Simulation summary

CoNi3Si4, (100) film, about 8 Å thick (on the ordered crystal's own axes), with Sn for the outermost Si; RPBE; work function 4.27 eV
Y3C2Br (#164); LDA (remark: without LO-TO splitting); highest phonon wavenumber at q = 0 (without LO–TO splitting) 552 cm⁻¹
SnGeN2 (#46), (010) slab, 3.8 Å thick; r2SCAN; CBM depth below vacuum 3.95 eV
L12 Pd3Sn (Pm-3m); PBE; length of lattice vector a 4.038 angstrom; theoretical density 11.04 g/cc; nearest-neighbor distance averaged over all atoms 2.855 angstrom; smallest interatomic separation 2.855 angstrom [observed: a = 3.975 Å]